Computed values

PBEsol predicts that Ti3HfCN3 (space group R3m) (+4.5% biaxial strain in the (0001) plane, other dimensions held) has a D(E) averaged from about 0.2 eV below to about 0.2 eV above EF of 0.393 states/eV per atom, a strain energy of 75.09 meV atom⁻¹ and an average in-plane stress (σxx + σyy)/2 (tensile > 0) of 24.15 GPa.
PBE+D3(BJ) gives TiSn2S3Se3 (space group P3m1) (-1.5% biaxial strain in the (0001) plane) a relative change in the (0001) interplanar spacing of 1.112 %.
PBEsol gives Ga2AlN2As (space group P3m1) (+1.2% uniaxial strain along [11-20]) a ⟨ε⊥⟩ of -0.278 %.
PBE gives NaLaSn2O6 (space group Fm-3m) (remark: doubtful) a calculated minimum direct energy gap of 1.243 eV.
PBEsol gives Mg2Al5 (space group I4/mmm) (+1.2% uniaxial strain along [110]) a length of lattice vector a of 2.936 angstrom, a c-axis lattice parameter of 28.91 angstrom, a theoretical density of 2.447 g/cc, an avg. NN distance rNN of 2.873 angstrom, a shortest Mg–neighbor distance in the first coordination shell of 2.936 angstrom and a longest center-to-vertex distance in the Mg coordination polyhedron of 3.023 angstrom.
PBEsol predicts that Cd2SSe (space group R3m) (+1.5% biaxial strain in the (0001) plane) has a relative change in the (0001) interplanar spacing of -1.337 %.
non-SCC DFTB (tight binding) gives C2Si3 (space group Cm) (-1.2% uniaxial strain along [100]) a V/N of 13.8 Å³ per atom.
PBE gives wurtzite AlSb (space group P63mc) a V/N of 30.0 Å³ per atom. When AlSb (F-43m) is measured, the volume is 28.86 Å³/atom (diffraction).